Cu2Mn2AsBi (#99) by r2SCAN -> net magnetization 1.4 μB/atom
NaTaSO2 (#123), (110) biaxial strain, ε = -1% by r2SCAN -> cell volume per atom 15 Å³/atom
SnSiS4 (#3) by PBE+D3(BJ) -> cell volume per atom 24 Å³/atom
InAs (Immm) by PBEsol -> bulk modulus B 72 GPa; vs observed: InAs (4-coordinated, F-43m): bulk modulus = 59.2 GPa
Ta3NbC4 (#221), (001) biaxial strain, ε = +0.8% by SevenNet-l3i5 (machine-learned potential) -> cell volume per atom 11 Å³/atom
HgBe3S2Se2 (P3m1) by SevenNet-0 (machine-learned potential) -> cell volume per atom 19 Å³/atom
Co4Hf4Ge7 (#139) by PBE -> enthalpy of formation -0.6 eV per atom
WMo2Si6 (#21), +1% uniaxial strain parallel to [100] by HSE06 (remark: doubtful: the step to a band edge, which was taken from another method's bands, may not hold here) -> calculated electronic band gap 0.4 eV
TaNbO4 (#65) by revPBE -> density of states within about 0.2 eV of the Fermi energy 0.498 states/eV per atom
Lu2GaAlO6 (R3) by MACE-MPA-0 (machine-learned potential) -> min. optical phonon freq. at Γ (imag. as negative) 130.2 cm^-1
RhNiCuAl3 (#99) by PET-OMat-S (machine-learned potential) (remark: without LO-TO splitting) -> highest phonon wavenumber at q = 0 (without LO–TO splitting) 354 cm^-1
bismuth tantalate (#88) by SevenNet-0 (machine-learned potential) -> enthalpy of formation -2.2 eV per atom
Y2LuScO6 (#156), +1.5% (0001) biaxial strain, out-of-plane dimension fixed by PBE -> average in-plane stress (σ_xx + σ_yy)/2 (tensile > 0) 5.461 GPa
HZO (#65), +1.5% (001) biaxial strain, out-of-plane dimension fixed by PBE (remark: without LO-TO splitting) -> highest phonon wavenumber at q = 0 (without LO–TO splitting) 728 cm^-1
Hf2Ti5N7 (#12), ordered, space group C2/m, 48% unlike pairs by PBE -> density of states within about 0.4 eV of the Fermi energy 0.430 states/eV per atom, energy relative to the C2/m ordering with 52% unlike pairs -1.670 meV/atom
gallium(III) oxide (#206) by PBEsol -> density ρ 6.197 g/cm³, ⟨d_NN⟩ 1.945 angstrom, lattice parameter a 9.297 angstrom, ⟨d_NN⟩ (Ga site, 6-fold coordination) 2.004 angstrom; vs observed: Ga2O3 (Ia-3): a = 9.255 Å (film, X-ray diffraction); Ga2O3 (alpha, R-3c): density = 6.44 g/cm³
Be12V (#139) by revTPSS -> net magnetization 0.0 μB/atom
zinc-blende ZnS (#216) by LDA -> enthalpy of formation -0.9 eV per atom; vs observed: formation enthalpy = -206.1 kJ/mol
Hg4S2SeTe (#156) by PBEsol -> min. optical phonon freq. at Γ (imag. as negative) 10.70 cm^-1
spinel cadmium aluminate, -1.6% uniaxial strain parallel to [001] by GLLB-SC (remark: doubtful) -> directional harmonic mean hole mass ⟨1/m_h*⟩⁻¹ 0.892 m₀
Sc2TaNbN4 (#187), ordered, space group P-6m2, 20% unlike pairs by PBE -> enthalpy of formation -1.5 eV per atom
KCo4SbO7 (#36) by PBE+U -> cell volume per atom 13 Å³/atom
SnGe6Si (#8), (001) biaxial strain, ε = +3% by LDA -> calculated electronic band gap 0.0 eV
Mg7Ti (#225) by MACE-MPA-0 (machine-learned potential) -> polycrystalline longitudinal sound velocity 5.654 km/s, polycrystalline transverse sound velocity 2.942 km/s, Debye characteristic temperature from elastic data 350.2 K